Simulation summary

Crystal	Symmetry	System	experiment	Theory	Remark	Result
BiTlSe3	R3m	-	-	r2SCAN+D3(BJ)	-	calculated minimum direct band gap 0.945 eV
carbon diselenide	Pa-3	-	-	DFT (LDA)	-	volume per atom 25.8 Å^3/atom
InGa2TeSe2	P3m1	+1.2% biaxial strain in the (0001) plane	-	TASK	-	calculated energy band gap 0.79 eV
La2PbTiO6	R-3	-	-	DFT-HSE06	-	a-axis length 6.075 Å; c 14.05 Å; density 6.978 g cm⁻³; average nearest-neighbour interatomic distance 2.104 Å
ordered Mg0.5Cd0.5S0.5Te0.5	R3m	-	-	DFT-HSE06	-	calculated minimum direct band gap 1.591 eV
BeZn3S3Te	P3m1	-	-	r2SCAN0	-	calculated energy band gap 2.33 eV
calcium orthostannate	Pbam	-	band gap 5.05 eV	DD-r2SCANH	-	calculated energy band gap 5.74 eV
SrMo2Si2C	P4/mmm	under +3.6% shear between [100] and [001]	-	SCAN	-	density of electronic states g(E) within roughly 0.2 eV on either side of the Fermi level 0.403 states/eV per atom
LuSbO4	P2/c	-	-	DFT-PBEsol	-	static relative permittivity 16.2
LaGa2	I41/amd	-	LaGa2 (P6/mmm): volume 23.71 Å³/atom (diffraction)	DFT-r2SCAN	-	volume per atom 23.8 Å^3/atom
Cd2Hg2S3Te	Pm	-	-	DFT-PBEsol	-	G_VRH 14.07 GPa; isotropic Young's modulus in the Voigt–Reuss–Hill (VRH) scheme 38.81 GPa; highest Γ-point phonon frequency of the simulation cell 275.1 cm^-1; ν (Hill average) 0.380; longitudinal wave speed cL in a polycrystal 3.340 km/s; polycrystalline transverse sound velocity 1.472 km/s
Cs2NaScH6	Fm-3m	-	-	r2SCAN+D3(BJ)	-	E_form -0.41 eV/atom
Hf5Cd	P4/mmm	uniaxial strain ∥ [100]: +2%	-	SevenNet-l3i5 (machine-learned potential)	-	total energy per atom referenced to zero strain 1.546 meV atom⁻¹; stress along the uniaxial loading direction (positive for tension) 1.087 GPa
Ti2Si3	Fdd2	-	-	PET-OMAD-S (machine-learned potential)	-	G_VRH 73.35 GPa; isotropic Young's modulus in the Voigt–Reuss–Hill (VRH) scheme 188.1 GPa; ν (Hill average) 0.282; longitudinal wave speed cL in a polycrystal 7.476 km/s; polycrystalline transverse sound velocity 4.117 km/s; θD^el 569.4 K
Y2HfN3	P-3m1	-	-	DFT-r2SCAN	doubtful: two programs disagree under PBEsol	E_form -1.98 eV/atom
anatase titanium dioxide	-	(001) in-plane biaxial strain of +0.8%	unstrained TiO2 (anatase, I41/amd): smallest direct gap 3.5 eV	MS2	-	calculated minimum direct band gap 2.814 eV
Na2AgAsSe4	I-4	-	-	r2SCAN+D3(BJ)	-	calculated minimum direct band gap 0.949 eV
Ag5Sn	P-62m	(0001) in-plane biaxial strain of -1%	-	DFT-HSE06	-	lowest zone-center optical phonon frequency (negative if imaginary) 61.90 cm^-1
CaPd2PSi	I4mm	-	-	rev-vdW-DF2	-	density of electronic states g(E) within roughly 0.2 eV on either side of the Fermi level 0.450 states/eV per atom
TaCuGaAl	Pmmm	-	-	DFT-r2SCAN	without LO-TO splitting	highest Γ-point phonon frequency 356 cm^-1
CuHgInTe3	Cm	-	-	PET-OMAD-S (machine-learned potential)	-	volume per atom 31.3 Å^3/atom
ordered Sc4ZrZn0.5Hg0.5	I4/mmm	uniaxial strain ∥ [110]: +2%	-	DFT-PBEsol	-	lowest zone-center optical phonon frequency (negative if imaginary) 59.84 cm^-1
ordered Sn0.125Si0.875	R3	(0001) in-plane biaxial strain of +4.5%	-	MS2	-	total energy per atom referenced to zero strain 39.00 meV atom⁻¹; average of the two in-plane principal stresses (tension taken as positive) 6.746 GPa
PbB2ZrS5O	P1	-	-	TASK	-	me* 0.62 m₀
ScHfAu4	P4/mmm	-	-	DFT-HSE06	-	density of electronic states g(E) within roughly 0.2 eV on either side of the Fermi level 0.184 states/eV per atom
SrTiPt	P4/nmm	-	-	HSE12s	-	volume per atom 25.3 Å^3/atom
SrCa2Ga3	P4/mmm	-	-	DFT-HSE06	-	bulk modulus K 35 GPa
KRbNa2Se2	P4mm	-	-	DFT-HSE06	-	calculated energy band gap 2.94 eV
TaRhFe	P63/mmc	-	-	WC	-	density of electronic states g(E) within roughly 0.2 eV on either side of the Fermi level 0.672 states/eV per atom
ZnInAlSeTe3	P1	-	-	vdW-DF2	-	calculated energy band gap 0.77 eV
ZnTlF6	P-1	-	-	rVV10	doubtful: it relaxed to a cell whose proportions differ from the given one's by over 8%	volume per atom 13.7 Å^3/atom
NiCu5	P2/m	-	-	DFT-PBEsol	-	density of electronic states g(E) within roughly 0.2 eV on either side of the Fermi level 0.437 states/eV per atom